Calculated properties

We ran DFT (PBEsol) on Sb substituting for Cd in CsCdBr3 in P63/mmc (1 in 6) and found that its length of lattice vector a is 7.631 Å, its c-axis length is 6.811 Å, its avg. dopant–NN distance (6 neighbors) is 2.908 Å and its atomic volume change ΔΩ/Ω_0 is 1.890 %.

When S_{Se} (next to 1 Pt and 2 Ti) in monoclinic TiPtSe₂Te₂ in Pm (1 out of 8) is calculated with r2SCAN+D3(BJ), the length of lattice vector a is 6.209 Å, the b-axis length is 3.730 Å, the c-axis length is 6.244 Å, the avg. dopant–NN distance (3 neighbors) is 2.424 Å and the atomic volume change ΔΩ/Ω_0 is -0.749 %.

When S_{N} (next to 2 Nb and 4 Ta) in orthorhombic TaNb₂N₃ in Amm2 (doped with 16.7% sulfur) is calculated with DFT (PBEsol), the length of lattice vector a is 2.923 Å, the b-axis length is 2.989 Å, the c-axis length is 15.70 Å, the avg. dopant–NN distance (6 neighbors) is 2.344 Å and the atomic volume change ΔΩ/Ω_0 is 7.359 %.

We ran DFT (PBEsol) on orthorhombic Mg₁₀InAs in Amm2 and found that its length of lattice vector a is 10.22 Å, its b-axis length is 3.236 Å and its c-axis length is 15.81 Å.

We ran DFT (PBE) on Co_{Si} (site 1 of 3) in monoclinic SnSiGe₂ in Pm (1 out of 6) and found that its length of lattice vector a is 7.197 Å, its b-axis length is 4.153 Å, its c-axis length is 10.19 Å, its avg. dopant–NN distance (4 neighbors) is 2.294 Å and its atomic volume change ΔΩ/Ω_0 is -1.722 %.

When B_{C} in trigonal Y₂CH₂ in P3̄m1 (1 out of 6) is calculated with r2SCAN meta-GGA, the length of lattice vector a is 3.684 Å, the c-axis length is 6.025 Å, the avg. dopant–NN distance (6 neighbors) is 2.601 Å and the atomic volume change ΔΩ/Ω_0 is 1.425 %.

When rhombohedral Li₂BiAsO₆ in R3 is calculated with DFT (PBE), the length of lattice vector a is 5.248 Å and the c-axis length is 14.51 Å.

When P substituting for Se in SiSe2 in C2/c (1 in 24) is calculated with r2SCAN+D3(BJ), the length of lattice vector a is 11.32 Å, the b-axis length is 5.894 Å, the c-axis length is 5.832 Å, the avg. dopant–NN distance (2 neighbors) is 2.232 Å and the atomic volume change ΔΩ/Ω_0 is -0.608 %.

We ran DFT (PBE) on In_{Sn} (site 2 of 2) in monoclinic HfSn₃O₈ in P2/m (1 out of 6) and found that its length of lattice vector a is 4.867 Å, its b-axis length is 3.245 Å, its c-axis length is 9.758 Å, its avg. dopant–NN distance (6 neighbors) is 2.168 Å and its atomic volume change ΔΩ/Ω_0 is 1.552 %.

We ran DFT (PBEsol) on As_{Se} in a sheet of WSe₂ (1 out of 24) and found that its length of lattice vector a is 3.271 Å, its thickness d from the bottommost to the topmost atom is 3.450 Å, its avg. dopant–NN distance (3 neighbors) is 2.558 Å and its relative change in area per atom is -0.106 %.

When Rh in Fm-3m is calculated with r2SCAN meta-GGA, the length of lattice vector a is 3.805 Å. In the lab, it shows a = 3.798 Å.

We ran DFT (PBE) on orthorhombic CuAl₇ in Cmmm and found that its length of lattice vector a is 7.870 Å, its b-axis length is 11.52 Å, its c-axis length is 2.801 Å, its ρ_calc is 3.300 g cm⁻³, its average nearest-neighbor distance is 2.739 Å and its shortest interatomic distance d_min is 2.707 Å.

When trigonal InGa₃Se₄ in P3m1 is calculated with PBE+D3(BJ), the length of lattice vector a is 3.833 Å and the c-axis length is 16.19 Å.

We ran DFT (PBE) on Hg substituting for Ag in Ag3BO3 in R-3c (1 in 12) and found that its length of lattice vector a is 10.04 Å, its avg. dopant–NN distance (2 neighbors) is 2.465 Å and its atomic volume change ΔΩ/Ω_0 is 1.371 %.

When Al_{Si} in MnP-type PtSi (doped with 25% aluminum) is calculated with DFT (PBEsol), the length of lattice vector a is 5.538 Å, the b-axis length is 3.610 Å, the c-axis length is 5.990 Å, the avg. dopant–NN distance (8 neighbors) is 2.618 Å and the atomic volume change ΔΩ/Ω_0 is 0.515 %.

When monoclinic Nb₂As₃P in C2/m is calculated with DFT (PBE), the length of lattice vector a is 9.287 Å, the b-axis length is 3.371 Å, the c-axis length is 13.78 Å, the ρ_calc is 6.854 g cm⁻³, the average nearest-neighbor distance is 2.591 Å and the conventional unit-cell parameter β is 97.35 deg.

We ran DFT (PBE) on C substituting for N (site 3 of 4) in YScGa4N6 in Cm (8.33% C) and found that its length of lattice vector a is 5.879 Å, its b-axis length is 10.28 Å, its c-axis length is 5.257 Å, its avg. dopant–NN distance (4 neighbors) is 2.199 Å and its atomic volume change ΔΩ/Ω_0 is 0.936 %.

When In substituting for Hg (site 2 of 2) in Cd3Hg2ZnTe6 in P3m1 (12.5% In) is calculated with DFT (PBE), the length of lattice vector a is 4.651 Å, the c-axis length is 22.81 Å, the avg. dopant–NN distance (4 neighbors) is 2.895 Å and the atomic volume change ΔΩ/Ω_0 is 0.779 %.

When rhombohedral RuNi in R3̄m is calculated with DFT (PBEsol), the length of lattice vector a is 2.587 Å, the c-axis length is 12.44 Å, the ρ_calc is 11.04 g cm⁻³, the average nearest-neighbor distance is 2.556 Å and the shortest interatomic distance d_min is 2.556 Å.

When Zn substituting for Cu in LaCu2Si2 in I4/mmm (1 in 10) is calculated with DFT (PBE), the length of lattice vector a is 4.164 Å, the c-axis length is 10.00 Å, the avg. dopant–NN distance (4 neighbors) is 2.502 Å and the atomic volume change ΔΩ/Ω_0 is 0.691 %.

When rhombohedral AgBiAsI in R3m is calculated with DFT (PBE), the length of lattice vector a is 4.213 Å, the c-axis length is 22.89 Å, the ρ_calc is 7.344 g cm⁻³, the average nearest-neighbor distance is 2.918 Å and the shortest interatomic distance d_min is 2.872 Å.

When monoclinic GeSiO₄ in C2 is calculated with r2SCAN meta-GGA, the length of lattice vector a is 12.45 Å, the b-axis length is 5.066 Å, the c-axis length is 8.512 Å, the ρ_calc is 2.754 g cm⁻³, the average nearest-neighbor distance is 1.656 Å and the conventional unit-cell parameter β is 132.3 deg.

When V substituting for W in WReO6 in P4/mbm (1 in 4) is calculated with DFT (PBEsol), the length of lattice vector a is 5.335 Å, the c-axis length is 7.535 Å, the avg. dopant–NN distance (6 neighbors) is 1.885 Å and the atomic volume change ΔΩ/Ω_0 is -0.611 %.

When R8 Ge ((0001) biaxial strain, ε_∥ = +1%) is calculated with DFT (PBE), the length of lattice vector a is 10.12 Å and the c-axis length is 5.932 Å.

When Si substituting for P (site 1 of 3) in In3P2Sb in C222 (12.5% Si) is calculated with r2SCAN meta-GGA, the length of lattice vector a is 6.106 Å, the b-axis length is 18.41 Å, the c-axis length is 6.146 Å, the avg. dopant–NN distance (4 neighbors) is 2.574 Å and the atomic volume change ΔΩ/Ω_0 is 0.498 %.

When monoclinic Mg₂ClBr₃ in P2/m is calculated with PBE+D3(BJ), the length of lattice vector a is 8.942 Å, the b-axis length is 3.768 Å, the c-axis length is 9.061 Å, the ρ_calc is 3.526 g cm⁻³, the average nearest-neighbor distance is 2.599 Å and the conventional unit-cell parameter β is 92.64 deg.

When orthorhombic W₂MoSi₆ in C222 is calculated with DFT (PBE), the length of lattice vector a is 4.616 Å, the b-axis length is 8.004 Å, the c-axis length is 6.637 Å, the ρ_calc is 8.561 g cm⁻³, the average nearest-neighbor distance is 2.574 Å and the shortest interatomic distance d_min is 2.568 Å.

When cubic MnFeCoSi in F4̄3m is calculated with DFT (PBE), the length of lattice vector a is 5.599 Å, the ρ_calc is 7.484 g cm⁻³, the average nearest-neighbor distance is 2.425 Å and the average distance from Mn to its 8 nearest neighbors is 2.425 Å. When MnFeCoSi (F-43m) is measured, a = 5.66 Å (powder XRD).

When Cl substituting for Te in InNbSe2Te2 in P2/m (1 in 8) is calculated with PBE+D3(BJ), the length of lattice vector a is 6.147 Å, the b-axis length is 3.744 Å, the c-axis length is 6.880 Å, the avg. dopant–NN distance (3 neighbors) is 2.785 Å and the atomic volume change ΔΩ/Ω_0 is 0.961 %.

We ran DFT (PBE) on ZB GaAs and found that its length of lattice vector a is 5.749 Å, its average nearest-neighbor distance is 2.489 Å and its average distance from As to its 4 nearest neighbors is 2.489 Å. In the lab, it shows a = 5.653 Å (cubic).

We ran DFT (PBE) on Ir_{Co} (next to 2 Co, 5 Cu and 5 Ni) in monoclinic CoNiCu₂ in Cm (1 out of 6) and found that its length of lattice vector a is 8.436 Å, its b-axis length is 2.518 Å, its c-axis length is 8.848 Å, its avg. dopant–NN distance (12 neighbors) is 2.564 Å and its atomic volume change ΔΩ/Ω_0 is 1.641 %.

We ran DFT (PBE) on P_{Se} in rhombohedral BaMgSe₂ in R3̄m (1 out of 14) and found that its length of lattice vector a is 4.327 Å, its c-axis length is 20.94 Å, its avg. dopant–NN distance (3 neighbors) is 2.791 Å and its atomic volume change ΔΩ/Ω_0 is -0.381 %.